| compound | symmetry | theory | remark | result | expt. |
|---|---|---|---|---|---|
| MgLiPO4 | #33 | hybrid DFT (HSE06) | - | computed least direct gap 7.28 eV | - |
| CdBaPF | #129 | hybrid DFT (HSE06) | - | computed least direct gap 1.86 eV; density 5.51 g/cm³; energy above competing phases 7 meV/atom | - |
| TiPdCa2O6 | #14 | hybrid DFT (HSE06) | - | computed least direct gap 1.89 eV | - |
| LiNaCO3 | #176 | HSE06+D3 | - | computed least direct gap 7.07 eV; density 2.37 g/cm³ | - |
| alpha-BeSO4 | - | hybrid DFT (HSE06) | - | computed least direct gap 9.53 eV | - |
| TeSe5 | #5 | hybrid DFT (HSE06) | - | computed least direct gap 1.03 eV | - |
| Th3N4 | #166 | hybrid DFT (HSE06) | - | computed least direct gap 2.86 eV | - |
| CsBa2Ta3O10 | P4/mmm | DFT (r2SCAN) | - | computed least direct gap 2.86 eV | - |
| Hg3SO4 | #8 | r2SCAN+rVV10 | - | computed least direct gap 1.96 eV | - |
| BaPoO3 | #11 | r2SCAN+rVV10 | - | computed least direct gap 1.76 eV | - |
| LiBaH3 | Pm-3m | hybrid DFT (HSE06) | - | computed least direct gap 3.66 eV | - |
| WNb2BaSe6 | #155 | r2SCAN+rVV10 | - | computed least direct gap 1.30 eV | - |
| BeY2O4 | #62 | DFT (r2SCAN) | - | computed least direct gap 4.73 eV | - |
| Li11Si6As5Te22 | C2 | hybrid DFT (HSE06) | - | computed least direct gap 1.27 eV | - |
| Sc2Cd3Ge3O12 | #230 | hybrid DFT (HSE06) | - | computed least direct gap 4.22 eV | - |
| NiMgO3 | #148 | hybrid DFT (HSE06) | - | computed least direct gap 3.19 eV | - |
| ordered NiHfSe0.5S1.5 | #156 | hybrid DFT (HSE06) | - | computed least direct gap 1.10 eV | - |
| BiAlB2O6 | #5 | hybrid DFT (HSE06) | - | computed least direct gap 5.94 eV; density 4.09 g/cm³ | - |
| NbO4Cl | #11 | hybrid DFT (HSE06) | - | computed least direct gap 2.47 eV | - |
| BeAs2 | #141 | hybrid DFT (HSE06) | - | computed least direct gap 0.21 eV | - |
| SrUO4 | Cmmm | hybrid DFT (HSE06) | - | computed least direct gap 3.91 eV | - |
| AlBe2AgS4 | #160 | hybrid DFT (HSE06) | - | computed least direct gap 3.67 eV | - |
| Ca2P2Se6 | #14 | hybrid DFT (HSE06) | - | computed least direct gap 3.21 eV | - |
| perovskite ZrBaS3 | #62 | hybrid DFT (HSE06) | - | computed least direct gap 1.80 eV | band gap 1.78 eV (powder, diffuse reflectance) |
| TiO(SO4) | P21/c | hybrid DFT (HSE06) | - | computed least direct gap 5.00 eV | - |
| ZrCaF6 | #132 | PBE0 | - | computed least direct gap 9.66 eV; density 3.90 g/cm³ | - |
| BiSm3O7 | #38 | hybrid DFT (HSE06) | 4f levels left out | computed least direct gap 3.09 eV | - |
| HfRb2Sb2O6 | #166 | hybrid DFT (HSE06) | - | computed least direct gap 4.56 eV; density 5.58 g/cm³ | - |
| PdTeS | #29 | hybrid DFT (HSE06) | - | computed least direct gap 1.22 eV | - |
| GeNF | #29 | hybrid DFT (HSE06) | - | computed least direct gap 4.73 eV | - |
| Na2LiTaS4 | I-42m | hybrid DFT (HSE06) | - | computed least direct gap 3.18 eV | - |
| TlF | #59 | DFT (r2SCAN) | - | computed least direct gap 2.58 eV | - |